Calculated properties

As measured, CuBr (cubic (Td), F-43m) at ambient pressure has a band gap of 3.08 eV (single crystal, direct). When cuprous bromide (CuBr) (space group Pa-3) (at p = 2 GPa) is calculated with HSE06, the computed Eg^dir is 1.815 eV.
When ordered Hf0.5Zr0.5O2 (space group P-4m2) is calculated with GW (G0W0@LDA), the computed Eg^dir is 6.111 eV.
Experiment gives unstrained ScNbO4 (monoclinic wolframite-type, P2/c) a band gap of 4.8 eV (powder, UV-vis diffuse reflectance). We ran rSCAN on monoclinic wolframite scandium niobate (under biaxial strain of +2% in the (001) plane, other dimensions fixed) and found that its computed Eg^dir is 3.670 eV.
When NbTaLuLaO8 (space group P2) is calculated with PBE0@PBE, the computed Eg^dir is 6.457 eV.
We ran HSE06@PBE on GeSi2 (space group Cm) (ε_[100] = +1%, uniaxial) and found that its computed Eg^dir is 0.987 eV.
We ran HSE06@PBE on Mg2GeSiO6 (space group Cc) (ε_biax = -1.2% in the (010) plane) and found that its computed Eg^dir is 5.420 eV.
When MoWS3Se (space group P3m1) is calculated with LDA, the computed Eg^dir is 1.415 eV.
When Tl9Sb2AsS9 (space group P3m1) (ε_biax = +3% in the (11-20) plane) is calculated with RPBE, the computed Eg^dir is 1.728 eV.
We ran GLLB-SC on GeSi5 (space group P3m1) (at p = 2 GPa) and found that its computed Eg^dir is 1.792 eV.
Experimentally, SiC (3C, F-43m) at ambient pressure has a smallest direct gap of 5.8 eV (X5v-X1c critical point transition, assigned with band calculation, reflectivity). When 24R-silicon carbide (at p = 6 GPa) is calculated with r²SCAN, the computed Eg^dir is 3.245 eV.
When ScNaF4 (space group R-3m) (on the lattice of ScCuF4) is calculated with GGA-PBE, the computed Eg^dir is 6.154 eV.
When NaCl (Fm-3m) is measured, the band gap is 8.5 eV (NaCl structure, approximate value). When rock-salt NaCl (space group Fm-3m) is calculated with HSE06@PBE, the computed Eg^dir is 6.494 eV.
When Pt2Ti2GeSi (space group R3m) (ε_biax = +2% in the (11-20) plane) is calculated with PW91, the computed Eg^dir is 1.094 eV.
We ran GGA-PBEsol on MgHgS2 (space group R3m) (+3% biaxial strain in the (0001) plane) and found that its computed Eg^dir is 0.564 eV.
In the lab, PbHfO3 (perovskite, Pbam) shows a band gap of 3.4 eV (optical measurement). When cubic PbHfO3 (space group Pm-3m) is calculated with WC, the computed Eg^dir is 2.367 eV.
We ran HSE06 on Pb2ScTaO6 (space group P4/mmm) (at 2 GPa) and found that its computed Eg^dir is 3.137 eV.
When YScO3 (space group R3c) is calculated with HSE06, the computed Eg^dir is 6.323 eV.
When Mg3N2O8 (space group P21/c) (ε_[001] = -1%, uniaxial) is calculated with PBE+D3, the computed Eg^dir is 5.032 eV.
We ran PBEsol0 on HgMg3SeTe3 (space group R3m) (at the lattice parameters of Cd3HgSeTe3) and found that its computed Eg^dir is 2.073 eV.
In experiments on unstrained HfO2 (monoclinic, P21/c), the smallest direct gap is 5.61 eV (powder, 300 K, diffuse reflectance). We ran GGA-PBE on monoclinic HfO2 (space group P21/c) (+1.5% biaxial strain in the (001) plane) and found that its computed Eg^dir is 4.036 eV.
We ran GGA-PBEsol on an atomically thin sheet of SnSeS (biaxial strain ε∥ = +3%) and found that its computed Eg^dir is 1.086 eV.
In experiments on InTe (I4/mcm), the band gap is 0.22 eV (polycrystal, optical absorption). When InTe (space group R3m) is calculated with HSE06@PBE, the computed Eg^dir is 0.665 eV.
We ran LDA on ordered Zr0.25Ti0.75O2 (space group Immm) and found that its computed Eg^dir is 2.068 eV.
In experiments on unstrained InGaO3 (β-Ga2O3 type, C2/m), the band gap is 3.3 eV (approximate). We ran HSE06@PBE on InGaO3 (space group R32) (-1.5% biaxial strain in the (11-20) plane) and found that its computed Eg^dir is 3.138 eV.